Calculated properties

PBE+U predicts that Sr2NiAl6O12 (space group R-3) has a cell length a of 7.930 angstrom and a lattice parameter c of 15.41 angstrom.

PET-OMat-S (machine-learned potential) gives Al₂TiLaO₆ (space group R32) a lowest q = 0 optical phonon frequency ν_opt (minus sign if imaginary) of -222.6 1/cm.

MACE-MPA-0 (machine-learned potential) predicts that Zr₃HfSi₄O₄ (space group I4mm) has a volume of 13.3 Å³/atom.

DFT-PBE gives W₃O₈ (space group Cmmm) ((001) biaxial strain, ε = -1.5%) a longest W bond length in the first coordination shell of 2.105 angstrom and an ε_⊥ (normal to the (001) plane) of 0.156 %.

DFT-r2SCAN gives silver aluminum oxide (space group R3m) (pressurized to 1.5 GPa) a computed minimum direct band gap of 2.077 eV.

DFT-PBEsol predicts that In₂CH₂ (space group I4̄m2) (same cell size and shape as Y₂CH₂) (remark: without LO-TO splitting) has an ω_max(Γ) of 812 1/cm.

SevenNet-0 (machine-learned potential) predicts that Ge₅Si (space group Imm2) ((001) biaxial strain, ε = +0.5%) has a lowest q = 0 optical phonon frequency ν_opt (minus sign if imaginary) of 69.70 1/cm.

Experiment gives Sb (P63/mmc) a volume of 25.11 Å³/atom (diffraction). PBE+D3(BJ) predicts that elemental antimony (space group P6₃/mmc) has a volume of 26.0 Å³/atom.

PET-OMat-S (machine-learned potential) predicts that ZrCo₆SiGe₅ (space group P6̄m2) has an E_form of -0.38 eV/atom.

SevenNet-l3i5 (machine-learned potential) gives Ni₆Si₂Ge (space group P6̄) (pressurized to 5 GPa) (remark: doubtful: it relaxed to a cell whose proportions differ from the given one's by over 8%) a volume of 11.2 Å³/atom.

DFT (LDA) gives orthorhombic magnesium silicon nitride (space group Pna2₁) ((010) biaxial strain, ε = +1%) a hole conductivity effective mass (directional harmonic mean) of 1.341 mₑ, a strain energy E_s of 1.991 meV atom⁻¹ and an average in-plane stress (σ_xx + σ_yy)/2 (tensile > 0) of 3.018 GPa.

PET-OMat-S (machine-learned potential) predicts that Mo₂Hf₂CN₃ (space group P6̄m2) has an E_form of -0.80 eV/atom.

SevenNet-l3i5 (machine-learned potential) gives Ti₂ZrHfSi₄ (space group Pm) ((010) biaxial strain, ε = +2%) a strain energy E_s of 8.562 meV atom⁻¹ and an average in-plane stress (σ_xx + σ_yy)/2 (tensile > 0) of 4.064 GPa.

DFT (LDA) gives In₄O₄SeS (space group P6̄m2) a volume of 14.9 Å³/atom.

PBE+U predicts that Ba4NbV6O16 (space group I-43m) has a volume of 20.3 Å³/atom.

DFT (LDA) predicts that TiWN (space group Cm) (-2.25% biaxial strain in the (001) plane) has an electronic DOS in a window of about ±0.2 eV centered on the Fermi energy of 0.364 states/eV per atom.

PBE+SOC gives tetragonal tungstic oxide (space group P4/nmm) ((100) biaxial strain, ε = -1%) (remark: doubtful) a hole conductivity effective mass (directional harmonic mean) of 1.687 mₑ.

SevenNet-l3i5 (machine-learned potential) gives NbBa₂BiO₆ (space group P4/mmm) (remark: without LO-TO splitting) an ω_max(Γ) of 635 1/cm.

As measured, In0.5Ga0.5N (alloy, wurtzite, P63mc) has a band gap of 1.75 eV (film, 295 K, optical absorption). DFT-PBE gives InGaN2 (space group P3m1) a computed band gap of 0.40 eV.

DFT-PBEsol predicts that NiNa₂O₆ (space group R3̄) (same cell size and shape as Na₂PdO₆) has an electronic DOS in a window of about ±0.2 eV centered on the Fermi energy of 0.691 states/eV per atom, a DOS spin polarization near E_F of -64.68 % and a maximum atom-resolved spin moment of 0.724 Bohr magnetons.

DFT-PBEsol predicts that CrBiO4 (space group Cmcm) has an electronic DOS in a window of about ±0.4 eV centered on the Fermi energy of 0.328 states/eV per atom, a DOS spin polarization near E_F of 93.52 % and a maximum atom-resolved spin moment of 1.215 Bohr magnetons.

DFT-r2SCAN predicts that ScHO₂ (space group Cmc2₁) (remark: doubtful: it includes the strain energy of another functional's geometry) has an energy relative to the R3̄m phase of -59.36 meV atom⁻¹.

Experimentally, BP (F-43m) has a volume of 11.77 Å³/atom (diffraction). DFT-PBEsol predicts that c-boron monophosphide has a volume of 11.6 Å³/atom.

HSE06@PBE gives Hf₂GeSiO₈ (space group I4̄) a computed minimum direct band gap of 6.540 eV.